Simulation summary

Compound & Symmetry & Case & Method & Remark & Calculated band gap E$_{g}$ [eV] & lab value \\
\hline
WSSe & - & sheet, -1.2% biaxial strain in its plane & r2SCAN meta-GGA & - & 1.97 & - \\
InGaO$_{3}$ & Cm & -3.6% uniaxial strain along [010], other dimensions held & DFT (PBE) & - & 1.29 & unstrained InGaO3 (β-Ga2O3 type, C2/m): band gap = 3.3 eV (approximate) \\
FePdSi$_{4}$ & R$\bar{3}$m & - & DFT (PBEsol) & - & 0.00 & - \\
PbSnTi$_{2}$O$_{6}$ & P4/mmm & - & HSE06 hybrid DFT & - & 2.23 & - \\
wurtzite InN & P6$_{3}$mc & - & HSE06 hybrid DFT & - & 0.60 & band gap = 0.69 eV (wurtzite, 0 K) \\
spinel CdAl$_{2}$O$_{4}$ & - & - & GLLB-SC & - & 5.05 & - \\
WTi$_{2}$VO$_{8}$ & Cmm2 & - & DFT (PBEsol) & - & 0.00 & - \\
TiSO5 & Pnma & at 1.5 GPa & PBEsol0 & - & 4.43 & - \\
ZrMo$_{3}$N$_{4}$ & P$\bar{3}$m1 & +2.25% shear strain between [1-100] and [0001] & DFT (PBEsol) & - & 0.00 & - \\
SnBiSbSe$_{4}$ & R3m & -1% uniaxial strain along [0001] & r2SCAN meta-GGA & - & 0.00 & - \\
InAlN$_{2}$ & P3m1 & +0.75% uniaxial strain along [0001] & r2SCAN meta-GGA & - & 1.31 & Al0.5In0.5N (alloy, wurtzite, P63mc): optical gap = 2.56 eV (film, sputtered on sapphire, degenerate n-type 10^20-10^21 cm-3, Burstein-Moss shifted) \\
HfWS$_{2}$Se$_{2}$ & - & 2D form & r2SCAN meta-GGA & - & 0.00 & - \\
Ru$_{3}$CoAl$_{6}$ & P3m1 & +1% uniaxial strain along [1-100], other dimensions held & DFT (PBE) & - & 0.00 & - \\
zinc-blende BP & F-43m & - & GW (G0W0@PBE) & - & 1.99 & band gap = 2.0 eV (adamantine, 300 K) \\
W$_{3}$Al & Pm$\bar{3}$n & on the lattice of V3Al & rVV10 & - & 0.00 & - \\
Al$_{2}$Ga$_{4}$P$_{3}$As$_{3}$ & P1 & -1% uniaxial strain along [010] & HSEsol & - & 1.89 & - \\
AlN & P6$_{3}$/mmc & started as P63/mmc & RPBE & - & 0.00 & AlN (wurtzite, P63mc): band gap = 6.2 eV (300 K, direct) \\
TiTaRu2 & P4/mmm & on the lattice of TiWRu2 & r2SCAN+SOC & - & 0.00 & - \\
Ti$_{3}$MoN$_{2}$ & Imm2 & -0.75% uniaxial strain along [010] & r2SCAN meta-GGA & - & 0.00 & - \\
SiGe & Amm2 & - & HSE06 hybrid DFT & - & 1.02 & Si0.5Ge0.5 (alloy, amorphous): optical gap = 1.45 eV (film, hydrogenated a-Si,Ge:H, about 50 at.% Ge, glow discharge, Tauc plot) \\
Ga$_{4}$Al$_{2}$P$_{5}$As & Pmm2 & - & GW (G0W0@PBE) & - & 2.04 & - \\
ZrCl4 & P2/c & -1% uniaxial strain along [100] & DFT-LDA & - & 3.45 & - \\
ReS₈W₃ & P-6m2 & at 4.5 GPa & GFN1-xTB (tight binding) & doubtful: it relaxed to a cell whose proportions differ from the given one's by over 8% & 0.00 & - \\
LaFe$_{3}$B$_{4}$O$_{12}$ & R32 & -0.75% biaxial strain in the (0001) plane & PBEsol+U & not the ground state & 2.04 & - \\
wurtzite AlSb & - & +3% shear strain between [1-100] and [0001] & DFT (PBEsol) & - & 0.91 & unstrained AlSb (zincblende, F-43m): band gap = 1.58 eV (300 K) \\
Ta$_{2}$O$_{5}$ & Pmm2 & +0.75% shear strain between [001] and [100] & r2SCAN meta-GGA & - & 2.47 & unstrained Ta2O5 (phase not stated): band gap = 4.1 eV (approximate value) \\
SnS & Pnma & -2% uniaxial strain along [001] & GW (G0W0@PBE) & - & 0.77 & unstrained SnS (orthorhombic, Pnma): band gap = 1.1 eV (approximate) \\
B6P5N & P31m & - & HSE06@PBE & - & 1.65 & - \\
MgGeO$_{3}$ & Cm & +0.5% uniaxial strain along [100] & r2SCAN meta-GGA & - & 0.84 & unstrained MgGeO3 (Pbca): optical gap = 5.68 eV (polycrystal, 295 K, diffuse reflectance) \\
Mn$_{3}$NiN & Pm$\bar{3}$m & - & RPBE & - & 0.00 & - \\
HgZnS2 & P63mc & - & HSE06@PBE & - & 1.41 & - \\
ZnZrF6 & Fm-3m & - & HSE06 hybrid DFT & - & 8.80 & - \\